DFT results

TaZrV2N4 in Pmm2 by MACE-MPA-0 (machine-learned potential) (remark: without LO-TO splitting) => top zone-centre optical mode 619 cm^-1
InGaAl2O6 in R3m by r²SCAN+D3(BJ) (remark: without LO-TO splitting) => top zone-centre optical mode 732 cm^-1
HfNi6Al in P4/mmm by DFT (PBEsol) (remark: without LO-TO splitting) => top zone-centre optical mode 338 cm^-1
Cs2NaGaF6 in Fm-3m by GAM (remark: without LO-TO splitting) => top zone-centre optical mode 453 cm^-1
CuSn5 in Cmmm, constrained to the AgSn5 lattice by r2SCAN meta-GGA (remark: without LO-TO splitting) => top zone-centre optical mode 107 cm^-1
La2Zn2AsSbO2 in P4mm, +2.4% biaxial strain in the (001) plane by HSE06 hybrid DFT (remark: without LO-TO splitting) => top zone-centre optical mode 393 cm^-1
BaRhGa in P4/nmm by HSE06 hybrid DFT (remark: without LO-TO splitting) => top zone-centre optical mode 228 cm^-1
SbF3 (Swarts reagent) in Cmcm by rVV10 (remark: doubtful: it relaxed to a cell whose proportions differ from the given one's by over 8%; without LO-TO splitting) => top zone-centre optical mode 407 cm^-1
Ti2AgAl3 in P3m1 by HSE06 hybrid DFT (remark: without LO-TO splitting) => top zone-centre optical mode 335 cm^-1
InBi (indium monobismuthide) in P4/nmm by DFT-LDA (remark: without LO-TO splitting) => top zone-centre optical mode 121 cm^-1
SnGe2Si5 in I-42m by AM05 (remark: without LO-TO splitting) => top zone-centre optical mode 476 cm^-1
LaPdSb in F-43m by r2SCAN meta-GGA (remark: without LO-TO splitting) => top zone-centre optical mode 143 cm^-1
HfAgGa2 in P4/mmm by MACE-MPA-0 (machine-learned potential) (remark: without LO-TO splitting) => top zone-centre optical mode 167 cm^-1
PbGe5 in Imm2 by r2SCAN meta-GGA (remark: without LO-TO splitting) => top zone-centre optical mode 277 cm^-1
GaAlBi2 in I-42d by r2SCAN meta-GGA (remark: without LO-TO splitting) => top zone-centre optical mode 288 cm^-1
Cr3N in P6322 by DFT (PBEsol) (remark: without LO-TO splitting) => top zone-centre optical mode 702 cm^-1
Mg2La2Pd in I4/mmm, +1.5% (001) biaxial strain by HSE06 hybrid DFT (remark: without LO-TO splitting) => top zone-centre optical mode 211 cm^-1
WIrTiAl in F-43m, constrained to the NbIrTiAl lattice by MACE-MPA-0 (machine-learned potential) (remark: without LO-TO splitting) => top zone-centre optical mode 254 cm^-1
Mg2BiSbO6 in R-3 by SevenNet-0 (machine-learned potential) (remark: without LO-TO splitting) => top zone-centre optical mode 619 cm^-1
HfNb2O7 in Pa-3, on the lattice of HfV2O7 by r2SCAN meta-GGA (remark: without LO-TO splitting) => top zone-centre optical mode 1012 cm^-1
YNiAs in P63mc, constrained to the YPdAs lattice by r2SCAN meta-GGA (remark: without LO-TO splitting) => top zone-centre optical mode 191 cm^-1
V5Pd in Cmmm, -2.25% uniaxial strain along [001] by SevenNet-l3i5 (machine-learned potential) (remark: without LO-TO splitting) => top zone-centre optical mode 269 cm^-1
Ga3Al3B2As8 in R3m by PET-MAD-S 1.6 (machine-learned potential) (remark: without LO-TO splitting) => top zone-centre optical mode 652 cm^-1
BaCu2Bi2 in P4/nmm by HISS (remark: without LO-TO splitting) => top zone-centre optical mode 154 cm^-1
CaPtSiGe2 in I4mm, -1.2% (110) biaxial strain by HISS (remark: without LO-TO splitting) => top zone-centre optical mode 386 cm^-1
MoNi in Pmma, +2.25% shear strain between [001] and [100] by r2SCAN meta-GGA (remark: without LO-TO splitting) => top zone-centre optical mode 258 cm^-1
LaNi2P2 in I4/mmm by r2SCAN meta-GGA (remark: without LO-TO splitting) => top zone-centre optical mode 315 cm^-1
AgBiF4 in P4/mmm by r2SCAN meta-GGA (remark: without LO-TO splitting) => top zone-centre optical mode 372 cm^-1
β-InSe in P63/mmc, -1% uniaxial strain along [11-20] by rVV10 (remark: without LO-TO splitting) => top zone-centre optical mode 213 cm^-1 [experimental value: unstrained InSe (P63/mmc): highest zone-centre phonon = 227 cm⁻¹ (micro-Raman at room temperature)]
BAl3N2As2 in Cm by DFT (PBEsol) (remark: without LO-TO splitting) => top zone-centre optical mode 795 cm^-1
YFe2P2 in I4/mmm by DFT (PBEsol) (remark: without LO-TO splitting) => top zone-centre optical mode 428 cm^-1
BaCa2I6 in R-3m by rVV10 (remark: without LO-TO splitting) => top zone-centre optical mode 201 cm^-1